First-principles data

Q: What does r2SCAN give for CNZr₄ in Imma?
A: The cell volume per atom is 17 Å³/atom.

Task: estimate the r2SCAN+rVV10 result for a (112̄0) slab of Bi₃CuNd₅ in P6₃/mcm.
Answer: surface formation energy 1.1 J/m²

Task: estimate the PBEsol result for CuSb₃Ti₂ in P4̄m2.
Answer: calculated density 7.59 g/cm^3, formation energy with respect to competing phases 70 meV per atom and DOS(EF) 0.83 per eV per atom

In experiments on SiP2 (Pa-3), the volume is 15.28 Å³/atom (diffraction).
Q: What does r2SCAN give for pyrite-type silicon diphosphide in Pa3̄?
A: The cell volume per atom is 16 Å³/atom.

Task: estimate the PET-MAD, anharmonic (SCPH), on a structure that the potential relaxed and DFT didn't result for CuMg₃Sc₄ in P4/mmm (temperature: 300).
Answer: MLIP-based SCPH lowest static phonon frequency of the superlattice at 300 K 34 cm-1, SCPH static frequency of the lowest cell-doubling phonon at 300 K with an MLIP 34 cm-1, degree of anharmonicity at 300 K with zero-point vibrations included (SCPH, ML potential) 0.25, vibrational free energy F_vib at T = 300 K (SCPH, ML potential) -21.7 meV per atom, lowest temperature of dynamical stability from SCPH with an MLIP 0.0 K and MLIP-based SCPH anharmonicity σ at T = 300 K excluding zero-point fluctuations 0.24

Task: estimate the r2SCAN result for alpha-divanadium pentoxide in Pmmn.
Answer: net magnetization 0.0 μ_B/atom

Q: What does r2SCAN give for hafnium zirconate (HfZrO₄) in P2₁/c?
A: The LTC in the direction of easiest heat flow at 300 K from the phonon Boltzmann equation at the r2SCAN level is 17.10 W/mK.

Q: What does HSE06+D3 give for As₂CdSr₂ in Cmc2₁?
A: The calculated bandgap is 1.4 eV.